According to DFT (PBEsol), tetragonal MnCo<sub>2</sub>Sn in I4/mmm (remark: not the ground state) has an atomic volume of 13 A^3/atom. In the lab, MnCo2Sn (Fm-3m) shows a volume of 13.57 Å³/atom (diffraction).

At the r2SCAN meta-GGA level, Sr2TiMoO6 in Fm-3m shows a bulk modulus K of 193 GPa.

According to DFT (PBEsol), monoclinic YWN<sub>3</sub> in C2/c has an atomic volume of 15 A^3/atom.

According to r2SCAN meta-GGA, Ba3Sn2Ge2 in Immm has a formation energy of -0.7 eV atom⁻¹.

According to optPBE-vdW, monoclinic PbCoF<sub>4</sub> in C2/m (remark: doubtful) has a hole effective mass (harmonic mean over directions) of 6.884 m0.

At the HSE06 hybrid DFT level, WSn2PtTe8 in P3m1 shows a density of states N(E) averaged over approximately E<sub>F</sub> ± 0.4 eV of 0.410 states/eV per atom.

According to DD-RSH-CAM, monoclinic ordered Sn<sub>0.5</sub>Ge<sub>0.5</sub>O in Pc has an onset energy of strong light absorption (abs. coeff. 10/μm) of 3.927 eV, a reflectivity R(λ = 589 nm) of 17.54 %, a RI at 589 nm of 2.441, a k (589 nm) of 0.000, a RI at 193 nm of 1.737 and a k (193 nm) of 1.218.

At the SevenNet-l3i5 (machine-learned potential) level, monoclinic ordered Hf<sub>1.5</sub>Zr<sub>0.5</sub>C in Pm shows a Hill-averaged shear modulus G<sub>H</sub> of 46.62 GPa, a Young's modulus (Voigt–Reuss–Hill average) of 124.1 GPa, a ν<sub>H</sub> of 0.331, a longitudinal sound velocity v<sub>l</sub> (polycrystalline) of 4.195 km s⁻¹, an isotropic aggregate V<sub>S</sub> of 2.106 km s⁻¹ and an elastic Debye temperature θ<sub>D</sub> of 272.8 K.